DFT results

AgK2F4 (space group Cmmm, orthorhombic)
functional: rev-vdW-DF2
remark: doubtful: it includes the strain energy of another functional's geometry
ΔEf: -2.04 eV atom⁻¹

Ni3PdCo3Fe (space group P-4m2, tetragonal), uniaxial strain ∥ [001]: -1.2%
functional: SevenNet-0 (machine-learned potential)
strain energy: 0.439 meV/atom
uniaxial normal stress (compression negative): -0.986 GPa

WP (space group Fm-3m, cubic), at p = 2.5 GPa
functional: RPBE
DOS within ~0.2 eV of EF: 1.004 states/eV per atom

Mg3SeTe2 (space group P3m1, trigonal), biaxially strained by +1% in the (0001) plane
functional: DFT-PBEsol
strain perpendicular to the (0001) plane: -0.839 %

TiSi2 (space group Fm-3m, cubic)
functional: MACE-MPA-0 (machine-learned potential)
remark: without LO-TO splitting
highest-frequency Γ mode without LO–TO splitting: 286 cm^-1

Ti2N2O (space group Cmc21, orthorhombic), biaxially strained by -0.75% in the (010) plane
functional: DFT-PBEsol
strain energy: 0.777 meV/atom
⟨σ∥⟩ (tension positive): -1.000 GPa

InCu2ScO4 (space group P-3m1, trigonal)
functional: DFT (LDA)
lattice parameter a: 3.210 Å
unit-cell edge length c: 11.31 Å
mass per unit volume: 5.770 g/cm3
average nearest-neighbor distance: 1.876 Å

CoF2 (space group P42/mnm, tetragonal), biaxially strained by -0.8% in the (001) plane
functional: DFT (LDA)
total magnetic moment per atom: 1.00 Bohr magnetons per atom

AgSbI4 (space group P3m1)
functional: r2SCAN+rVV10
remark: doubtful
DOS within ~0.2 eV of EF: 0.222 states/eV per atom

NiAs-type PtSb
functional: DFT-PBE
volume: 21.4 Å3/atom
observed: volume 20.10 Å³/atom (diffraction)

Pb4BeSSe4 (space group I4mm, tetragonal), at p = 1.5 GPa
functional: rev-vdW-DF2
volume: 25.8 Å3/atom

Mo2Se3Te (space group Imm2, orthorhombic)
functional: r2SCAN+rVV10
CBM effective mass: 0.70 m_e